DFT results

Stillinger-Weber (force field) run on Hg4ZnS2Te3 [R3m] finished: lowest optical phonon at the zone centre (negative if imaginary) = 24.51 cm⁻¹
PBE run on baddeleyite (ZrO₂) (remark: doubtful: it includes the strain energy of another functional's geometry) finished: energy relative to the fluorite structure = -70.87 meV/atom
PBEsol run on ordered Hf₀.₂₅Zr₀.₇₅O₂ [No. 121] finished: formation energy = -3.57 eV per atom
SevenNet-0 (machine-learned potential) run on GaAs, biaxial ε_∥ = -2%, (001) plane finished: lowest optical phonon at the zone centre (negative if imaginary) = 220.2 cm⁻¹
PET-OMAD-S (machine-learned potential) run on HgPt₃ [No. 221], ε_biax = +1.6% in the (111) plane, all other strains zero finished: lowest optical phonon at the zone centre (negative if imaginary) = 92.10 cm⁻¹
GFN1-xTB (tight binding) run on GeSi₂N₄ [No. 160], biaxial ε_∥ = +1.2%, (112̄0) plane finished: energy relative to the unstrained cell = 4.022 meV/atom, mean in-plane stress, positive in tension = 5.597 GPa
PBE run on ordered In₂.₅Al₀.₅N₂P [No. 8] finished: density = 5.548 g/cm³, mean distance to the nearest neighbour = 2.172 Å, lattice constant a = 13.79 Å, lattice constant b = 3.666 Å, lattice constant c = 8.867 Å, β of the conventional cell = 106.3 °
Stillinger-Weber (force field) run on ordered Hg₀.₅Zn₀.₅S [No. 156], ε_[112̄0] = +2%, uniaxial finished: energy relative to the unstrained cell = 2.371 meV/atom, uniaxial stress, positive in tension = 1.702 GPa
PBEsol run on ordered Ge₀.₅Sn₀.₂₅Si₀.₂₅O₂ [No. 71] finished: electron effective mass = 0.26 electron masses
PET-OMAD-S (machine-learned potential) run on IrLaP [No. 109], biaxial ε_∥ = -2.25%, (110) plane finished: energy relative to the unstrained cell = 9.078 meV/atom, mean in-plane stress, positive in tension = -3.346 GPa
PBE+U run on Mn₅Li₆O₁₀ [No. 1] finished: lattice constant a = 5.169 Å, lattice constant b = 5.709 Å, lattice constant c = 7.898 Å
revPBE run on cubic ZrBaO₃ [No. 221], +2.4% uniaxial deformation along [111], cell otherwise fixed finished: computed smallest direct gap = 3.229 eV; vs experimental value: unstrained ZrBaO3 (cubic perovskite, Pm-3m): smallest direct gap 4.89 eV (UV-visible transmittance)
SCAN run on Ti3TaNb4Ru8 [P4mm], +1% biaxial strain in the (100) plane finished: density of states within about 0.4 eV of the Fermi level = 0.699 states/eV per atom
r2SCAN run on RuZr₃N₄ [No. 187] finished: density = 7.718 g/cm³, mean distance to the nearest neighbour = 2.250 Å, lattice constant a = 3.158 Å, lattice constant c = 10.73 Å, mean distance from the Ru site to its 6 nearest neighbours = 2.236 Å
PBE run on Sn2HgSeTe2 [P-3m1], -1.5% biaxial strain in the (0001) plane, other dimensions held finished: mean distance to the nearest neighbour = 3.048 Å, shortest distance from Hg to its first shell of neighbours = 3.085 Å, longest distance from Hg to its first shell of neighbours = 3.085 Å
LDA run on Ta3CN2 [Imm2] (remark: doubtful: it includes the strain energy of another functional's geometry) finished: formation energy = -1.30 eV per atom